{"compound": "YMg2", "space_group": "P42/nmc", "method": "a learned potential, on a structure that the potential relaxed and DFT didn't", "volume after relaxation with a machine-learning interatomic potential instead of DFT [Å³/atom]": 26.14, "ΔEf with both energy and relaxation from an ML potential instead of DFT [eV/atom]": -0.012, "energy relative to competing phases from a machine-learning potential, on a geometry optimized with the potential but not with DFT [meV atom⁻¹]": 86, "experiment": "YMg2 (P63/mmc): volume 25.47 Å³/atom (diffraction), formation enthalpy -42.61 kJ/mol (calorimetry)"}
{"compound": "orthorhombic Ni3GeSb", "space_group": "Pnma", "method": "a learned potential, on a structure that the potential relaxed and DFT didn't", "volume after relaxation with a machine-learning interatomic potential instead of DFT [Å³/atom]": 13.73, "ΔEf with both energy and relaxation from an ML potential instead of DFT [eV/atom]": -0.321, "energy relative to competing phases from a machine-learning potential, on a geometry optimized with the potential but not with DFT [meV atom⁻¹]": 28}
{"compound": "tetragonal Ba2Nd2Cd2H", "space_group": "I-4", "method": "a learned potential, on a structure that the potential relaxed and DFT didn't", "volume after relaxation with a machine-learning interatomic potential instead of DFT [Å³/atom]": 31.21, "ΔEf with both energy and relaxation from an ML potential instead of DFT [eV/atom]": -0.280, "energy relative to competing phases from a machine-learning potential, on a geometry optimized with the potential but not with DFT [meV atom⁻¹]": 60}
{"compound": "GeB2O4", "space_group": "Pna21", "method": "a learned potential, on a structure that the potential relaxed and DFT didn't", "volume after relaxation with a machine-learning interatomic potential instead of DFT [Å³/atom]": 9.37, "ΔEf with both energy and relaxation from an ML potential instead of DFT [eV/atom]": -2.302, "energy relative to competing phases from a machine-learning potential, on a geometry optimized with the potential but not with DFT [meV atom⁻¹]": 47}
{"compound": "tetragonal HfTa15AsS3", "space_group": "P4mm", "method": "a learned potential, on a structure that the potential relaxed and DFT didn't", "volume after relaxation with a machine-learning interatomic potential instead of DFT [Å³/atom]": 17.71, "ΔEf with both energy and relaxation from an ML potential instead of DFT [eV/atom]": -0.423, "energy relative to competing phases from a machine-learning potential, on a geometry optimized with the potential but not with DFT [meV atom⁻¹]": 78}
{"compound": "orthorhombic Ta16Os6CuSe4", "space_group": "C222", "method": "a learned potential, on a structure that the potential relaxed and DFT didn't", "volume after relaxation with a machine-learning interatomic potential instead of DFT [Å³/atom]": 17.48, "ΔEf with both energy and relaxation from an ML potential instead of DFT [eV/atom]": -0.308, "energy relative to competing phases from a machine-learning potential, on a geometry optimized with the potential but not with DFT [meV atom⁻¹]": 161}
{"compound": "trigonal KCu2PS4", "space_group": "P3_221", "method": "a learned potential, on a structure that the potential relaxed and DFT didn't", "volume after relaxation with a machine-learning interatomic potential instead of DFT [Å³/atom]": 19.74, "ΔEf with both energy and relaxation from an ML potential instead of DFT [eV/atom]": -0.646, "energy relative to competing phases from a machine-learning potential, on a geometry optimized with the potential but not with DFT [meV atom⁻¹]": 14}
{"compound": "tetragonal KYTi2O6", "space_group": "P4/mmm", "method": "a learned potential, on a structure that the potential relaxed and DFT didn't", "volume after relaxation with a machine-learning interatomic potential instead of DFT [Å³/atom]": 14.40, "ΔEf with both energy and relaxation from an ML potential instead of DFT [eV/atom]": -3.314, "energy relative to competing phases from a machine-learning potential, on a geometry optimized with the potential but not with DFT [meV atom⁻¹]": 17}
{"compound": "Zr4N5", "space_group": "I4/m", "method": "a learned potential, on a structure that the potential relaxed and DFT didn't", "volume after relaxation with a machine-learning interatomic potential instead of DFT [Å³/atom]": 12.84, "ΔEf with both energy and relaxation from an ML potential instead of DFT [eV/atom]": -1.684, "energy relative to competing phases from a machine-learning potential, on a geometry optimized with the potential but not with DFT [meV atom⁻¹]": 59}
{"compound": "orthorhombic FePtSi", "space_group": "Pnma", "method": "a learned potential, on a structure that the potential relaxed and DFT didn't", "volume after relaxation with a machine-learning interatomic potential instead of DFT [Å³/atom]": 13.28, "ΔEf with both energy and relaxation from an ML potential instead of DFT [eV/atom]": -0.412, "energy relative to competing phases from a machine-learning potential, on a geometry optimized with the potential but not with DFT [meV atom⁻¹]": 61}
{"compound": "tetragonal Ag20Bi2RhHfF32", "space_group": "I-42m", "method": "a learned potential, on a structure that the potential relaxed and DFT didn't", "volume after relaxation with a machine-learning interatomic potential instead of DFT [Å³/atom]": 14.32, "ΔEf with both energy and relaxation from an ML potential instead of DFT [eV/atom]": -1.482, "energy relative to competing phases from a machine-learning potential, on a geometry optimized with the potential but not with DFT [meV atom⁻¹]": 63}
{"compound": "cubic Zr3Ni6Al2", "space_group": "Im-3m", "method": "a learned potential, on a structure that the potential relaxed and DFT didn't", "volume after relaxation with a machine-learning interatomic potential instead of DFT [Å³/atom]": 14.13, "ΔEf with both energy and relaxation from an ML potential instead of DFT [eV/atom]": -0.569, "energy relative to competing phases from a machine-learning potential, on a geometry optimized with the potential but not with DFT [meV atom⁻¹]": 17}